| Crystal | Symmetry | System | Functional | Remark | Result | measured |
|---|---|---|---|---|---|---|
| Sn2Li2Se3 | P-1 | Ga at the Sn position (GaSn), sublattice concentration 1/10 | LDA | doubtful: it includes the strain energy of another functional's geometry | substitutional energy 0.61 eV | - |
| zircon-type scandium vanadate | I41/amd | Ca at the vanadium position (Ca_V), sublattice concentration 1/8 | HSE03 | doubtful: the cell isn't fully relaxed | calculated largest energy gap near the Fermi level 2.083 eV; calculated HOMO-LUMO gap 2.083 eV; total spin moment per cell 3 μ_B; maximum site-projected spin moment 0.855 μ_B | undoped ScVO4 (I41/amd): optical gap 3.49 eV (77 K, lowest band of the luminescence excitation spectrum) |
| TaPtAl | F-43m | neutral Al-on-Pt antisite, 24-atom cell | M08-HX | - | calculated largest energy gap near the Fermi level 1.354 eV; calculated HOMO-LUMO gap 0.000 eV | - |
| Sr2GeAs2 | P21/c | - | PBEsol | - | volume 27.0 Å³ per atom | - |
| YIn5O9 | Cm | - | r2SCAN+rVV10 | doubtful: it includes the strain energy of another functional's geometry | heat of formation -2.20 eV per atom | - |
| (11-20)-oriented LaCsSTe surface | R3m | 11.2-Å-thick slab | PBEsol | - | ionization potential (IP) 3.98 eV | - |
| IrTaSr | P4/nmm | neutral Ir monovacancy (VIr), periodic cell with 24 atoms | r2SCAN | - | density of states within about 0.4 eV of the Fermi energy 0.740 states/eV per atom | - |
| (100)-oriented NiCo2VSi5 surface | Imm2 | 5.6-Å-thick slab | PBEsol | - | density of states within about 0.2 eV of the Fermi energy 0.562 states/eV per atom | - |
| ZnSnBi2 | I-42d | (110) surface, 9.1 Å film | HSE12s | doubtful: it includes the strain energy of another functional's geometry | E_surf 0.39 J/m2 | - |
| tetragonal strontium hafnate | - | Ta at the Sr position (TaSr), sublattice concentration 1/8 | SCAN+rVV10 | doubtful: it includes the strain energy of another functional's geometry | substitutional energy 7.89 eV | - |
| Cu3LaO4 | Pm-3n | Zn at the Cu position (ZnCu), sublattice concentration 1/12 | PBEsol | - | density of states within about 0.4 eV of the Fermi energy 0.376 states/eV per atom | - |
| (100)-oriented Pb5SSe3Te surface | I4mm | 8.7-Å-thick slab | HISS | - | calculated bandgap 1.59 eV | - |
| Cr2MnGeSe6 | R3 | - | PBEsol+DMFT | - | maximum dynamically screened moment of a d shell in the paramagnetic state 4.027 μ_B; max. d-shell μ_inst 4.130 μ_B | - |
| AlIn3P3Sb | Pm | neutral native Sb interstitial (Sb_i), periodic cell with 32 atoms | LDA | doubtful | total spin moment per cell 0.191 μ_B; maximum site-projected spin moment 0.026 μ_B | - |
| FeCo2Ni2 | R3m | (11-20) surface, 3.7 Å film | r2SCAN | - | E_surf 2.44 J/m2 | - |
| Ag3Pt | Pm-3m | Au at the Ag position (AuAg), sublattice concentration 1/24 | OFR2 | doubtful: it includes the strain energy of another functional's geometry | substitutional energy -0.10 eV | - |
| Ga4Cu8Mn2TiHf | I4/mmm | - | r2SCAN | - | total magnetic moment per atom 0.53 μ_B/atom | - |
| Hf3GaC | Cmcm | neutral C vacancy, 30-atom cell, from the pure elements | SCAN+rVV10 | doubtful: it includes the strain energy of another functional's geometry | energy of formation 3.16 eV | - |
| TiZr2HfN4 | P4mm | Mo at the Zr position (MoZr) (site 1 of 2), sublattice concentration 1/8 | PBEsol | - | density of states within about 0.4 eV of the Fermi energy 0.361 states/eV per atom | - |
| GaInMg4Rh6 | I4/mmm | - | HSEsol | - | density of states within about 0.4 eV of the Fermi energy 0.288 states/eV per atom; energy of mixing ΔE_mix (reference states: Rh3Mg2In and Rh3Mg2Ga, both in space group P4/mmm) 18.17 meV per atom | - |
| (11-20)-oriented Zn2SrF6 surface | P-31m | 5.3-Å-thick slab | HISS | - | ionization potential (IP) 10.34 eV | - |
| GeSiC3 | Cm | P at the C position (PC) (site 6 of 6), sublattice concentration 1/18 | PBEsol | - | density of states within about 0.4 eV of the Fermi energy 0.144 states/eV per atom | - |
| nickel(II) chloride (NiCl2) | P63mc | nanosheet, 1 layer thick | r2SCAN+rVV10+SOC | - | ionization potential (IP) 7.26 eV | - |
| Ca6Pd2Ge | P-62m | (10-10) surface, 13.4 Å film | r2SCAN | - | work function 2.79 eV | - |